HSE gives CaCdAsH (P6₃mc) a calculated E_gap of 1.9 eV.
TASK predicts that Li₁₂BiSb₃ (Pm3̄m) has a calculated E_gap of 1.7 eV.
HSE gives Y2Rh4AlGa3 (Amm2) a calculated E_gap of 0.0 eV.
When unstrained NiPSe3 (C2/m) is measured, the optical gap is 1.2 eV. HSE12s gives NiPSe₃ (nickel phosphorus triselenide) (C2/m) (ε_biax = +1.2% in the (001) plane) (remark: not the ground state) a calculated E_gap of 2.1 eV.
In the lab, unstrained GaAs (phase not stated) shows a band gap of 1.42 eV (298 K, direct, intrinsic). HSE predicts that GaAs (gallium arsenide) (P4₂/mnm) (ε_biax = +1.2% in the (001) plane) has a calculated E_gap of 1.2 eV.
r2SCAN+D3(BJ)-ATM predicts that CaAg₂ (Imma) (ε_biax = +3% in the (010) plane) has a calculated E_gap of 0.0 eV.
r2SCAN+D3(BJ) predicts that Sc₃AsS₂Se₄ (Cm) (uniaxial strain ε = +2.25% along [010]) has a calculated E_gap of 1.1 eV.
HSE predicts that In₃Al₂P₃Sb₂ (Imm2) has a calculated E_gap of 0.7 eV.
DD-r2SCANH gives Au₂HfCl₂Br₄ (C2/m) (fixed Tl₂HfCl₂Br₄ cell) a calculated E_gap of 3.0 eV.
In the lab, SrTe (Fm-3m) shows a smallest direct gap of 3.6 eV (optical spectroscopy). HSE predicts that CsCl-type strontium telluride has a calculated E_gap of 1.1 eV.
HSE06+D3(BJ) predicts that WMo3SSe7 (P3m1) has a calculated E_gap of 1.1 eV.
HSE predicts that Sc2GaN3 (Pmmm) (on the lattice of Sc2InN3) has a calculated E_gap of 1.6 eV.
HSE predicts that Sr₂Ir₂SnSi (P4mm) (remark: doubtful: it relaxed to a cell whose proportions differ from the given one's by over 8%) has a calculated E_gap of 0.0 eV.
HLE16 gives In₂Ga₂AlN₅ (R3m) a calculated E_gap of 1.3 eV.
optB86b-vdW predicts that Pb₄SSe₂Te (R3m) has a calculated E_gap of 0.5 eV.
optB86b-vdW predicts that Ti₄ZnC₂P (P6̄m2) has a calculated E_gap of 0.0 eV.